DFT results

Q: What does r2SCAN meta-GGA give for Au3CoTh2 (P-6m2)?
A: The average volume per atom is 22.2 Å³/atom.

Q: What does MACE-MPA-0 (machine-learned potential) give for NbTa2C3 (P-3m1)?
A: The average volume per atom is 11.3 Å³/atom.

In the lab, CdIn2O4 (Fd-3m) shows a volume of 13.75 Å³/atom (diffraction).
Task: estimate the MACE-MPA-0+D3(BJ) (machine-learned potential) result for spinel CdIn2O4 (Fd-3m).
Answer: average volume per atom 14.2 Å³/atom

Q: What does PET-OMAD-S+D3(BJ) (machine-learned potential) give for BiSbS3 (C2/m)?
A: The average volume per atom is 23.2 Å³/atom.

Experimentally, ZrO2 (P42/nmc) has a volume of 11.13 Å³/atom (diffraction).
Q: What does GGA-PBE give for t-zirconia?
A: The average volume per atom is 11.5 Å³/atom.

Q: What does PBEsol+D3(BJ) give for RbO3Br (R3m)?
A: The average volume per atom is 16.6 Å³/atom.

Task: estimate the MACE-MPA-0 (machine-learned potential) result for Al5As3Sb2 (C2).
Answer: average volume per atom 25.6 Å³/atom

Q: What does r2SCAN meta-GGA give for ordered Cd0.75Zn0.25S (P-43m)?
A: The average volume per atom is 23.7 Å³/atom.

Task: estimate the PET-MAD-S 1.6 (machine-learned potential) result for InGaNAs (R3m).
Answer: average volume per atom 19.0 Å³/atom

Q: What does MACE-MPA-0 (machine-learned potential) give for NaLiSbNbO6 (R3)?
A: The average volume per atom is 11.6 Å³/atom.

Q: What does DFT-LDA give for Bi3Tl2KS6 (C2/m)?
A: The average volume per atom is 25.8 Å³/atom.

Q: What does PET-OMat-S+D3(BJ) (machine-learned potential) give for ordered In0.6Al0.2Ga0.2As (Cm)?
A: The average volume per atom is 26.1 Å³/atom.

Q: What does SevenNet-0 (machine-learned potential) give for NbTiO4 (Cmmm)?
A: The average volume per atom is 11.5 Å³/atom.

Task: estimate the SevenNet-0 (machine-learned potential) result for CoFe3 (Cmmm).
Answer: average volume per atom 11.2 Å³/atom

Task: estimate the PBEsol+U result for TiSiO4 (Cmmm).
Answer: average volume per atom 9.2 Å³/atom

Task: estimate the GGA-PBE result for ordered Ga1.5Al0.5AsBi (Cm).
Answer: average volume per atom 28.3 Å³/atom

Q: What does GGA-PBEsol give for SrCaTi2O6 (I-42m)?
A: The average volume per atom is 11.4 Å³/atom.

In the lab, HfO2 (Pbca) shows a volume of 11.04 Å³/atom (diffraction).
Task: estimate the MACE-MPA-0 (machine-learned potential) result for HfO2 (hafnium oxide) (Pbca).
Answer: average volume per atom 11.7 Å³/atom

Q: What does PET-OMat-S (machine-learned potential) give for Ge2BiSbTe5 (Cm)?
A: The average volume per atom is 33.3 Å³/atom.

Q: What does r2SCAN meta-GGA give for NiCoSi4 (P4/mmm)?
A: The average volume per atom is 12.6 Å³/atom.

Q: What does GGA-PBEsol give for SnSi2O6 (C2)?
A: The average volume per atom is 14.2 Å³/atom.

Measurements on AgInS2 (R-3m) find a volume of 19.76 Å³/atom (diffraction).
Q: What does GGA-PBEsol give for AgInS2 (silver indium sulfide) (P3m1)?
A: The average volume per atom is 24.1 Å³/atom.

Q: What does GGA-PBE give for Pd2W3GeSi3 (Fmm2)?
A: The average volume per atom is 15.1 Å³/atom.

Task: estimate the GGA-PBE result for ordered Sn0.25Si0.25Ge0.5 (Cm).
Answer: average volume per atom 25.6 Å³/atom

Task: estimate the GGA-PBE result for RuHfPbSrO6 (Pmmm).
Answer: average volume per atom 13.4 Å³/atom

Task: estimate the MACE-MPA-0 (machine-learned potential) result for MoHfC (P3m1).
Answer: average volume per atom 13.7 Å³/atom

Q: What does PET-OMat-S (machine-learned potential) give for ThCr2Si2-type Co2LaP2?
A: The average volume per atom is 15.9 Å³/atom.

Task: estimate the GGA-PBEsol result for VNbAg6O8 (C2).
Answer: average volume per atom 14.4 Å³/atom

Task: estimate the MACE-MPA-0 (machine-learned potential) result for ordered Si0.5Ge2.5N4 (R-3m).
Answer: average volume per atom 9.9 Å³/atom

In experiments on Tl3AsSe3 (R3m), the volume is 28.50 Å³/atom (diffraction).
Task: estimate the MACE-MPA-0 (machine-learned potential) result for Tl3AsSe3 (thallium arsenic selenide) (R3m).
Answer: average volume per atom 31.7 Å³/atom

Task: estimate the PET-MAD-S 1.6 (machine-learned potential) result for AlIn2AsN2 (Cm).
Answer: average volume per atom 16.9 Å³/atom

Task: estimate the GGA-PBEsol result for CsRbSnBr3I3 (C2).
Answer: average volume per atom 38.8 Å³/atom